DFT results

Crystal  Space group  Theory  Heat of formation [eV per atom]  experiment
tetragonal Bi$_2$MgSe$_4$  I$\bar{4}$m2  r2SCAN+rVV10  -0.6  -
cubic Li$_2$RhIn  F$\bar{4}$3m  r2SCAN  -0.4  -
trigonal PbV$_2$O$_6$  P$\bar{3}$  r2SCAN+rVV10  -2.3  PbV2O6 (Pnma): formation enthalpy = -1842 kJ/mol (room-temperature solution calorimetry)
Hg3Ta2O2F8  C2/m  r2SCAN+rVV10  -2.6  -
CaPb2Br6  P312  rev-vdW-DF2  -1.3  -
orthorhombic La$_2$ZnO$_4$  Cmce  r2SCAN  -3.0  -
tetragonal Co$_2$NiBe$_5$  P4/mmm  PBEsol  -0.3  -
triclinic In$_2$ZrBr$_3$Cl$_3$  P1  r2SCAN+rVV10  -1.5  -
trigonal KBa$_6$Rh$_2$As  P$\bar{3}$m1  r2SCAN  -0.4  -
trigonal Ca$_2$MgTl$_3$  P$\bar{3}$m1  r2SCAN  -0.4  -
orthorhombic YPtIn$_2$  Cmcm  r2SCAN  -0.9  -
MAX-phase Ti$_2$GaN  -  PBEsol  -1.3  -
RbLiCoH5  Pmmm  r2SCAN  -0.2  -
orthorhombic CaAgZn  Pnma  r2SCAN  -0.3  -
cubic V$_6$OsPd  Pm$\bar{3}$  r2SCAN  -0.3  -
tetragonal Tl$_2$SrI$_4$  I4/mmm  r2SCAN+rVV10  -1.2  -
Bi2Sb2Te3  R-3m  r2SCAN+rVV10  -0.2  -
Ti2Ga  P63/mmc  r2SCAN  -0.5  formation enthalpy = -117 kJ/mol (give or take 0.015, by high-temperature direct synthesis calorimetry)
rhombohedral BiCdI$_2$  R$\bar{3}$m  rev-vdW-DF2  -0.4  -
trigonal MgAl$_3$Te$_4$I  P$\bar{3}$m1  r2SCAN+rVV10  -0.7  -
Co2VSi  Fm-3m  r2SCAN  -0.5  -
cubic Sc$_3$InO  Pm$\bar{3}$m  PBEsol  -1.6  -
tetragonal BaAuIn$_3$  I4mm  r2SCAN  -0.6  -
CaGa2As2  R-3m  rev-vdW-DF2  -0.7  -